strontia in #194 | DFT-r2SCAN | mass density: 5.04 g/cm^3 | energy relative to competing phases: 48 meV atom⁻¹ | cohesive energy: 5.25 eV per atom; vs expt.: SrO (Fm-3m): cohesive energy 5.18 eV per atom (with the zero-point motion left in, extrapolated to 0 K, from enthalpies of formation and atomisation); SrO (rock-salt, Fm-3m): density 5.1 g/cm³
ScPtCd in I4mm | DFT-r2SCAN | mass density: 10.53 g/cm^3 | energy relative to competing phases: 34 meV atom⁻¹ | cohesive energy: 4.44 eV per atom | total DOS at the Fermi energy: 0.29 per eV per atom
Cu3BeP2 in P-4m2 | DFT-r2SCAN | mass density: 5.56 g/cm^3 | energy relative to competing phases: 55 meV atom⁻¹ | cohesive energy: 3.85 eV per atom | total DOS at the Fermi energy: 0.33 per eV per atom
fluorite-type cobalt disilicide | DFT-r2SCAN | mass density: 5.09 g/cm^3 | energy relative to competing phases: -82 meV atom⁻¹ | cohesive energy: 5.09 eV per atom | total DOS at the Fermi energy: 0.32 per eV per atom; vs expt.: density 4.95 g/cm³ (cubic), cohesive energy 341.1 kcal/mol (latent heat of sublimation)
RbVB2O6 in Cc | DFT-r2SCAN | mass density: 3.19 g/cm^3 | energy relative to competing phases: 21 meV atom⁻¹ | cohesive energy: 6.00 eV per atom
ZrAl3-type Pd3Tl in #139 | DFT-r2SCAN | mass density: 13.15 g/cm^3 | energy relative to competing phases: -30 meV atom⁻¹ | cohesive energy: 3.84 eV per atom | total DOS at the Fermi energy: 0.20 per eV per atom
LiPd in #227 | DFT-r2SCAN | mass density: 6.58 g/cm^3 | cohesive energy: 3.14 eV per atom | total DOS at the Fermi energy: 0.40 per eV per atom
zirconium titanate in #13 | DFT-r2SCAN | mass density: 5.30 g/cm^3 | energy relative to competing phases: 5 meV atom⁻¹ | cohesive energy: 7.15 eV per atom; vs expt.: ZrTiO4 (orthorhombic, Pbcn): density 5.15 g/cm³ (theoretical density from unit cell)
NaTaO3 in Imma | r2SCAN+rVV10 | mass density: 7.16 g/cm^3 | cohesive energy: 6.54 eV per atom; vs expt.: NaTaO3 (perovskite type, Pnma): density 7.119 g/cm³ (X-ray cell volume)
LiZrPtAl in F-43m | DFT-r2SCAN | mass density: 8.38 g/cm^3 | cohesive energy: 5.10 eV per atom
CeRh6Si4 in P-6m2 | DFT-r2SCAN | mass density: 9.05 g/cm^3 | energy relative to competing phases: -43 meV atom⁻¹ | cohesive energy: 6.06 eV per atom | total DOS at the Fermi energy: 0.38 per eV per atom
HfTi2B4 in P-4m2 | DFT-r2SCAN | mass density: 7.31 g/cm^3 | cohesive energy: 6.71 eV per atom | total DOS at the Fermi energy: 0.337 per eV per atom
LiPtH2 in #123 | DFT-PBEsol | mass density: 9.76 g/cm^3 | total DOS at the Fermi energy: 0.14 per eV per atom
Mg2TiO4 in Imma | DFT-r2SCAN | mass density: 3.56 g/cm^3 | energy relative to competing phases: 23 meV atom⁻¹ | cohesive energy: 5.92 eV per atom; vs expt.: Mg2TiO4 (Fd-3m): density 3.53 g/cm³ (298 K)
PdH in P63/mmc | DFT-r2SCAN | mass density: 10.37 g/cm^3 | energy relative to competing phases: 50 meV atom⁻¹ | cohesive energy: 3.26 eV per atom | total DOS at the Fermi energy: 0.25 per eV per atom; vs expt.: PdH (Fm-3m): cohesive energy 3.29 eV per atom
Ca2SiO4 in Pna21 | DFT-r2SCAN | mass density: 3.17 g/cm^3 | energy relative to competing phases: 21 meV atom⁻¹ | cohesive energy: 6.19 eV per atom; vs expt.: density 3.14 g/cm³ (α'L)